{"formula": "HfNbSe4", "sg": "P-4m2, tetragonal", "xc": "MACE-MPA-0 (machine-learned potential)", "second-order elastic constant C11 [GPa]": 90.40, "second-order elastic constant C12 [GPa]": 88.40, "second-order elastic constant C13 [GPa]": 50.29, "second-order elastic constant C33 [GPa]": 97.48, "second-order elastic constant C44 [GPa]": -41.78}
{"formula": "Al3BN2As2", "sg": "Pmm2", "xc": "PBEsol", "ΔEf [eV atom⁻¹]": -0.4}
{"formula": "ordered RbCl0.8I0.2", "sg": "P4/mmm, tetragonal", "xc": "MACE-MPA-0 (machine-learned potential)", "remark": "without LO-TO splitting", "ω_max(Γ) [cm^-1]": 170}
{"formula": "InAlO3", "sg": "I4/mcm, tetragonal", "xc": "PBE", "remark": "doubtful", "direction-averaged hole mass mh (harmonic mean) [m0]": 2.433}
{"formula": "CoPtF4", "sg": "Cmmm, orthorhombic", "xc": "PBE", "cell volume per atom [Å³ per atom]": 14}
{"formula": "NbMoS4", "case": "sheet", "xc": "r2SCAN", "workfunction [eV]": 6.2}
{"formula": "Sn2SiGeO8", "sg": "Pmmn", "xc": "r2SCAN", "density [g/cm³]": 6.245, "mean nearest-neighbor separation [Å]": 1.862, "lattice parameter a [Å]": 6.408, "cell length b [Å]": 6.453, "lattice parameter c [Å]": 5.995}
{"formula": "β-carborundum", "case": "under uniaxial strain of -1.5% in the [001] direction, other dimensions fixed", "lab value": "unstrained SiC (F-43m): band gap 2.3 eV", "xc": "PBE+D3(BJ)", "calculated electronic band gap [eV]": 1.2}
{"formula": "cadmium dichloride", "sg": "R-3m, rhombohedral", "case": "biaxial ε∥ = -1.5%, (0001) plane", "xc": "rev-vdW-DF2", "lowest zone-center optical phonon frequency (negative if imaginary) [cm^-1]": 128.5}
{"formula": "platinic oxide", "case": "nanosheet, isotropic in-plane strain of +0.8%", "xc": "PBEsol", "lowest zone-center optical phonon frequency (negative if imaginary) [cm^-1]": 490.2}
{"formula": "ordered W0.5Mo0.5O3", "sg": "P21, monoclinic", "xc": "PBE", "cell volume per atom [Å³ per atom]": 14}
{"formula": "HfSi5C6", "sg": "P3m1, trigonal", "xc": "GFN1-xTB (tight binding)", "remark": "doubtful", "electron band mass [m0]": 7.83}
{"formula": "Pb2SbNbTe6", "sg": "P-3m1, trigonal", "xc": "PET-OMat-S (machine-learned potential)", "cell volume per atom [Å³ per atom]": 36}
{"formula": "LaRu3Si2", "sg": "P6/mmm, hexagonal", "lab value": "LaRu3Si2 (P63/m): volume 16.55 Å³/atom (diffraction)", "xc": "revTPSS", "cell volume per atom [Å³ per atom]": 16}
{"formula": "copper monoxide", "sg": "P42/mmc, tetragonal", "case": "keeping the AgO lattice", "xc": "SevenNet-l3i5 (machine-learned potential)", "second-order elastic constant C11 [GPa]": -13.76, "second-order elastic constant C12 [GPa]": 71.74, "second-order elastic constant C13 [GPa]": -13.22, "second-order elastic constant C33 [GPa]": 135.8, "second-order elastic constant C44 [GPa]": -284.1}
{"formula": "Pb6SSe2Te3", "sg": "C2/m", "xc": "PET-OMat-S (machine-learned potential)", "cell volume per atom [Å³ per atom]": 32}